Computed values

We ran r²SCAN+SOC on Nb₆CuAsP in P6̄, no. 174 (+1.2% (0001) biaxial strain) and found that its calculated electronic band gap is 0.00 eV.
We ran HSE06+D3 on C₇H₉N in Fdd2, no. 43 (at a pressure of 1.5 GPa) and found that its calculated electronic band gap is 5.26 eV.
We ran PBEsol on ThFe₂Si₂ in I4/mmm, no. 139 (uniaxially strained by -3.6% along [100]) and found that its calculated electronic band gap is 0.00 eV.
When 4Ha-TaSe₂ (+3% (0001) biaxial strain) is calculated with TASK, the calculated electronic band gap is 0.00 eV. Measurements on unstrained TaSe2 (P63/mmc) find a band gap of 0 eV (a metal, no gap).
When Ag₃AlF₈ in C222, no. 21 (uniaxially strained by +1% along [100]) is calculated with r²SCAN-L, the calculated electronic band gap is 0.00 eV.
We ran HSE06 on Co4Cu3 in I4/mmm (-1% uniaxial strain along [100]) and found that its calculated electronic band gap is 0.00 eV.
We ran HSE06 on KRuO₃ in P2₁/c, no. 14 (remark: doubtful: the k-points may have missed a band edge, or a crossing of bands) and found that its calculated electronic band gap is 2.33 eV.
We ran HSE06 on HfNbS₄ in P3̄m1, no. 164 and found that its calculated electronic band gap is 0.00 eV.
We ran HSE06 on CdHgSi₂P₄ in I4̄, no. 82 (constrained to the MgHgSi₂P₄ lattice) and found that its calculated electronic band gap is 1.89 eV.
We ran MGGAC on Sr2FeIr4Ge3 in P-4m2 (-0.75% uniaxial strain along [110]) and found that its calculated electronic band gap is 0.00 eV.
We ran SG4 on Ta₂Ag in Fmmm, no. 69 (constrained to the Ta₂Zn lattice) and found that its calculated electronic band gap is 0.00 eV.
We ran PBEsol on MnN in I4/mmm, no. 139 (+2% (001) biaxial strain) and found that its calculated electronic band gap is 0.00 eV.
We ran DD-RSH-CAM on C14H8S6 in P21/c (at 4 GPa) and found that its calculated electronic band gap is 1.85 eV.
When HfMo₈ in I4/mmm, no. 139 is calculated with LDA, the calculated electronic band gap is 0.00 eV.
We ran HSE06 on In₂AlP₃ in C2/m, no. 12 (+2.25% (001) biaxial strain) and found that its calculated electronic band gap is 0.00 eV.
We ran r2SCAN on La₂NiLiSi₄ in Amm2, no. 38 and found that its calculated electronic band gap is 0.00 eV.
We ran OFR2 on TaRuCoGa in F4̄3m, no. 216 (-2% (111) biaxial strain) and found that its calculated electronic band gap is 0.00 eV.
We ran PBEsol+DMFT on TiMoS₂Te₂ in P6̄m2, no. 187 and found that its calculated electronic band gap is 0.00 eV.
When K₄OBr₂ in I4/mmm, no. 139 (uniaxially strained by +3% along [110]) is calculated with HSE06@PBE, the calculated electronic band gap is 2.48 eV.
We ran WC on NaCrSe₂ in P3̄m1, no. 164 and found that its calculated electronic band gap is 0.78 eV.
We ran HSE06+D3 on C₁₆H₂₈CuN₂O₂ in C2/c, no. 15 (-2.25% (100) biaxial strain, out-of-plane dimension fixed) and found that its calculated electronic band gap is 2.84 eV.
When ordered Hf₀.₂Ti₀.₈S₂ in P3̄m1, no. 164 (+3% (0001) biaxial strain, out-of-plane dimension fixed) is calculated with HSE06+D3(BJ), the calculated electronic band gap is 0.98 eV.
When TiNbCu4Al2 in P4/mmm (+1% biaxial strain in the (001) plane) is calculated with r2SCAN, the calculated electronic band gap is 0.00 eV.
When BaSrAu3Pb4As in Pmm2 is calculated with HSE06, the calculated electronic band gap is 0.00 eV.
When Hf₃Ta₂CrN₆ in P3m1, no. 156 is calculated with AM05, the calculated electronic band gap is 0.00 eV.
When In2SnBr4 in C2/m is calculated with DD-RSH-CAM, the calculated electronic band gap is 2.77 eV.
When LaCu₄Sn₂ in I4/mcm, no. 140 is calculated with HSE06, the calculated electronic band gap is 0.00 eV.
When SrPtGa in P213 is calculated with PBEsol, the calculated electronic band gap is 0.00 eV.
We ran HSE06 on Hf₄CB in I4₁md, no. 109 (constrained to the Hf₄CN lattice) and found that its calculated electronic band gap is 0.00 eV.
We ran LDA on calcite-type InBO₃ (uniaxially strained by +1% along [11̄00]) and found that its calculated electronic band gap is 2.88 eV. Measurements on unstrained InBO3 (calcite type, R-3c) find a band gap of 5.3 eV (powder).
We ran HSE06+D3 on C₁₄H₈Fe₂N₆O₄S₄ in P1̄, no. 2 (at a pressure of 2 GPa) and found that its calculated electronic band gap is 2.93 eV.
When C₁₂H₁₂O₄ in C2/m, no. 12 (at a pressure of 4.5 GPa) is calculated with HSE06+D3, the calculated electronic band gap is 5.73 eV.